Simulation summary

| formula | space group | case | functional | remark | result | lab value |
|---|---|---|---|---|---|---|
| lead scandium tantalate (Pb2ScTaO6) | Pmm2 | on the lattice of Ba2ScTaO6 | PBE | - | mean distance to the closest neighbouring atom 2.077 angstrom; average Pb-site bond length (12 nearest neighbors) 2.961 angstrom | - |
| HgO | Imm2 | - | LDA | - | calculated Eg^dir 0.340 eV | - |
| FeCoPd2B4 | Pm | - | LDA | - | average Pd-site bond length (7 nearest neighbors) 2.358 angstrom | - |
| Na3As | P63/mmc | on the lattice of Na3Sb | PBEsol+D4 | without LO-TO splitting | ω_max(Γ) 172 1/cm | - |
| ScAlO3 | Cm | -1.6% uniaxial strain along [100] | r2SCAN | doubtful | average electron effective mass 1.69 m_e | - |
| InGa5NSb5 | Pmm2 | - | optB88-vdW | - | DOS within ~0.4 eV of EF 0.170 states/eV per atom | - |
| Sn2Cd2Se3Te | Pmmm | +1.5% biaxial strain in the (001) plane | PET-OMAD-S (machine-learned potential) | - | strain energy 3.181 meV per atom; mean in-plane stress (negative in compression) 1.324 GPa | - |
| InSc2N3 | P-3m1 | -0.8% biaxial strain in the (0001) plane | LDA | - | calculated VBM–CBM gap 0.9 eV | - |
| ordered AlP0.5As0.25Sb0.25 | R3m | - | MACE-MPA-0 (machine-learned potential) | - | atomic volume 23 Å³/atom | - |
| TiSn4S8Se2 | P3m1 | - | optB88-vdW | doubtful: it includes the strain energy of another functional's geometry | E_f -0.6 eV atom⁻¹ | - |
| HfAlC2 | R-3m | -1% biaxial strain in the (0001) plane | PBE | - | unit cell dimension a 3.198 angstrom; length of lattice vector c 15.15 angstrom; crystal density 8.517 g/cm^3; mean distance to the closest neighbouring atom 2.222 angstrom; shortest Al–X distance (X in the first shell) 2.207 angstrom; maximum first-shell Al–neighbour separation r_max 2.207 angstrom | - |
| ordered KTa0.5Nb0.5O3 | P4/mmm | - | PBEsol | - | E_f -2.7 eV atom⁻¹ | - |
| LaPd3 | Pm-3m | on the lattice of ScPd3 | PBE | - | lowest zone-center optical phonon frequency (negative if imaginary) 136.5 1/cm | - |
| B1 niobium carbide | - | -4.5% biaxial strain in the (111) plane | MEAM (force field) | - | atomic volume 11 Å³/atom | unstrained NbC (Fm-3m): volume = 11.16 Å³/atom (diffraction) |
| titanium orthosilicate (TiSiO4) | Cmmm | +2% biaxial strain in the (001) plane | PBE | - | maximum first-shell O–neighbour separation r_max 2.075 angstrom; strain component in the direction normal to (001) -1.031 % | - |
| melilite-type Ba2MgGe2O7 | - | - | AM05 | - | average electron effective mass 0.40 m_e | - |
| zinc-blende BeSe | F-43m | -3.6% uniaxial strain along [111] | GFN1-xTB (tight binding) | - | strain energy 14.28 meV per atom; uniaxial stress (tension positive) -7.574 GPa | - |
| alpha-bismuth ferrite | - | +1% uniaxial strain along [0001] | rSCAN | not the ground state | atomic volume 13 Å³/atom | unstrained BiFeO3 (R3c): volume = 12.47 Å³/atom (295 K, diffraction) |
| ordered GeHf0.5Ti0.5O3 | Pmm2 | - | PBE | - | atomic volume 14 Å³/atom | - |
| InGaAlSb3 | P3m1 | - | PBE | - | bulk modulus K 43 GPa | - |
| RbCuVO4 | P31c | - | PBE+U | - | magnetic moment per atom 0.1 Bohr magnetons per atom | - |
| ordered Sn0.25Ge0.75Se2 | P-4 | - | HSE06@PBE | - | calculated Eg^dir 2.200 eV | - |
| NaCrO2 | C2/m | - | r2SCAN | - | maximum atom-resolved spin moment 2.815 μ_B | - |
| B2 CuZr | - | +3% biaxial strain in the (111) plane | PBE | - | atomic volume 18 Å³/atom | - |
| monoclinic hafnium oxide | P21/c | -2% uniaxial strain along [010] | PBE | - | average electron effective mass 2.05 m_e | - |
| wurtzite cadmium telluride | P63mc | +2% biaxial strain in the (0001) plane | revPBE | - | average electron effective mass 0.06 m_e | unstrained CdTe (phase not stated): electron mass = 0.096 m_e (conduction band minimum at k=0) |
| HfSi5N8 | F-43m | - | PBEsol | - | unit cell dimension a 8.001 angstrom; crystal density 5.589 g/cm^3; mean distance to the closest neighbouring atom 1.859 angstrom | - |
| PbSiCTe | R3m | at 3 GPa | r2SCAN+rVV10 | - | volumetric strain -8.893 % | - |
| SnSiC2 | P-6m2 | - | rev-vdW-DF2 | without LO-TO splitting | ω_max(Γ) 885 1/cm | - |
| B1 hafnium nitride | - | -2.4% biaxial strain in the (001) plane | PBEsol | - | DOS within ~0.2 eV of EF 0.286 states/eV per atom; average Fermi velocity 11.23 10⁵ m/s; strain energy 32.45 meV per atom; mean in-plane stress (negative in compression) -20.35 GPa | - |
| ordered SnHf0.5Ti0.5O3 | P4/mmm | - | PW91 | - | calculated Eg^dir 1.198 eV | - |
| TiSiC2 | P3m1 | +2.4% biaxial strain in the (0001) plane | PBE | without LO-TO splitting | ω_max(Γ) 800 1/cm | - |